When vanadium carbide (V4C3) (space group C2/m) is calculated with r²SCAN-L, the volume is 10.0 Å³ per atom.
We ran PET-OMat-S (machine-learned potential) on yttrium silver sulfide (YAgS2) (space group P2/m) and found that its volume is 23.6 Å³ per atom.
We ran PET-OMAD-S (machine-learned potential) on WS3 (tungsten trisulfide) (space group Pmma) and found that its volume is 28.5 Å³ per atom.
When Al3PAsSb (space group Cm) is calculated with SevenNet-0 (machine-learned potential), the volume is 24.3 Å³ per atom.
When Sc2S2Te (space group P-3m1) is calculated with r2SCAN, the volume is 22.9 Å³ per atom.
When rubidium potassium sodium fluoride (Rb2KNa3F6) (space group C2) is calculated with PBEsol, the volume is 17.3 Å³ per atom.
We ran r2SCAN on Y2BiO2 (space group I4/mmm) and found that its volume is 20.2 Å³ per atom.
We ran SevenNet-0 (machine-learned potential) on TiF4 (titanium tetrafluoride) (space group Fdd2) and found that its volume is 13.8 Å³ per atom.
We ran PET-MAD-S 1.6 (machine-learned potential) on TeSeO6 (space group R-3) and found that its volume is 10.4 Å³ per atom.
We ran rigid-ion Morse (force field) on ZnO (zinc oxide) (space group F-43m) and found that its volume is 11.7 Å³ per atom. When ZnO (P63mc) is measured, the volume is 11.90 Å³/atom (298 K, diffraction).
We ran SevenNet-0 (machine-learned potential) on zirconium aluminum gallium nitride (Zr6AlGa2N3) (space group C2/m) and found that its volume is 16.6 Å³ per atom.
When CdS (cadmium sulfide) (space group R3m) is calculated with r2SCAN, the volume is 25.4 Å³ per atom. As measured, CdS (F-43m) has a volume of 24.81 Å³/atom (diffraction).
When lanthanum cobalt aluminum germanide (LaCoAl4Ge2) (space group R-3m) is calculated with optPBE-vdW, the volume is 19.8 Å³ per atom.
We ran rVV10 on ZrSn2Se4Te2 (space group P3m1) ((0001)-plane biaxial strain: +1.5%) and found that its volume is 29.1 Å³ per atom.
We ran r2SCAN on Sr2ZnNAs (space group P21/m) and found that its volume is 22.6 Å³ per atom.
We ran r2SCAN on TlInCd2F4Cl2 (space group I4mm) and found that its volume is 21.1 Å³ per atom.